At the revTPSS level, Hf1 O3 Pb1 [No. 55] shows a formation energy of -2.6 eV per atom.
According to PBE0, Co1 Li3 Mn1 Ni1 O6 [No. 5] has a formation energy of -1.8 eV per atom.
According to rev-vdW-DF2, hexagonal TaSi2 has a formation energy of -0.5 eV per atom. Experiment gives it a formation enthalpy of -28.5 kcal/mol (hexagonal, 298 K).
At the RPBE level, cubic perovskite RbCaF3 shows a formation energy of -3.4 eV per atom.
According to BLYP, Cu1 Mg2 [No. 70] has a formation energy of -0.2 eV per atom. Measurements on it find a formation enthalpy of -29.5 kJ/mol (orthorhombic, 298 K).
At the r2SCAN level, Tl6SI4 [P4/mnc] shows a formation energy of -0.7 eV per atom. In the lab, it shows a formation enthalpy of -595.1 kJ/mol, or -0.5607 eV/atom (298 K, EMF).
According to BEEF-vdW, zinc-blende BeTe has a formation energy of -0.3 eV per atom.
At the RPBE level, full-Heusler Ru2VGe shows a formation energy of -0.3 eV per atom.
According to PBEsol, ZrB12 [Fm-3m] has a formation energy of -0.2 eV per atom.
According to HSE06, cubic BAs [No. 216] has a formation energy of -0.1 eV per atom.
At the PBE+D3 level, B32 LiAl shows a formation energy of -0.2 eV per atom. As measured, it has a formation enthalpy of -13 kcal/mol, or -0.282 eV/atom (298 K).
At the vdW-DF3-opt2 level, Na2 S6 Sn2 Zn1 [No. 43] shows a formation energy of -0.7 eV per atom.
At the r2SCAN+rVV10, corrected for spin-orbit coupling level, B2 ScIr [Pm-3m] shows a formation energy of -1.1 eV per atom. In the lab, it shows a formation enthalpy of -180 kJ/mol (give or take 0.031, by direct synthesis calorimetry).
At the B3LYP level, CsBi4Te6 [C2/m] (remark: it relaxed far from the starting structure) shows a formation energy of -0.4 eV per atom.
According to r2SCAN+D3, Rb4Ge(P2Se6)2 [Pca21] has a formation energy of -0.7 eV per atom.
According to OFR2, Cu6Sn5 [C2/c] has a formation energy of 0.0 eV per atom. In experiments on Cu6Sn5 (C2/c), the formation enthalpy is -77.4 kJ/mol (η', 298 K).
According to LDA, NdGaO3 [Pnma] has a formation energy of -3.0 eV per atom.
At the r2SCAN+D4 level, B1 Na1 O8 Si3 [No. 2] shows a formation energy of -2.9 eV per atom.
At the revPBE level, AuCu3-type YPd3 shows a formation energy of -0.9 eV per atom. In the lab, it shows a formation enthalpy of -316 kJ/mol (direct synthesis calorimetry).
According to HSE06+D3, Ca1 Cu1 O7 P2 [No. 14] has a formation energy of -2.4 eV per atom.
At the SCAN level, ThCr2Si2-type LaPd2As2 shows a formation energy of -1.0 eV per atom.
According to revTPSS, D023 HfAl3 has a formation energy of -0.4 eV per atom. In experiments on it, the formation enthalpy is -148 kJ/mol (powder, 300 K, high-temperature direct drop calorimetry).
At the OFR2 level, Tl3TaS4 [I-43m] shows a formation energy of -0.7 eV per atom.
At the optB88-vdW level, La10 O1 Se14 [No. 142] shows a formation energy of -2.2 eV per atom.
At the revTPSS level, ErPt3 [Pm-3m] shows a formation energy of -1.0 eV per atom. Experimentally, it has a formation enthalpy of -370 kJ/mol (give or take 0.019, by direct synthesis calorimetry).
According to r2SCAN, corrected for spin-orbit coupling, Fe1 La4 Sb2 Se10 [No. 57] has a formation energy of -1.5 eV per atom.
At the r2SCAN0 level, B2 HfRu shows a formation energy of -1.1 eV per atom. Measurements on it find a formation enthalpy of -183.6 kJ/mol (calorimetry).
According to optB86b-vdW, Ni3 Sn4 [No. 12] has a formation energy of -0.2 eV per atom. In experiments on it, the formation enthalpy is -168 kJ/mol (solution calorimetry in liquid tin).
At the r2SCAN level, β-NbPt3 shows a formation energy of -0.7 eV per atom.
At the PBE0 level, CdI2-type PdTe2 shows a formation energy of -0.4 eV per atom. When it is measured, the formation enthalpy is -75.75 kJ/mol, or -0.2617 eV/atom (298.15 K, solution calorimetry).
At the r2SCAN level, NaCl-type LaN shows a formation energy of -1.5 eV per atom. Measurements on it find a formation enthalpy of -301.5 kJ/mol (298 K).
At the SCAN level, D022 TiAl3 shows a formation energy of -0.4 eV per atom. As measured, TiAl3 (I4/mmm) has a formation enthalpy of -148 kJ/mol (at 298 K, by direct reaction calorimetry).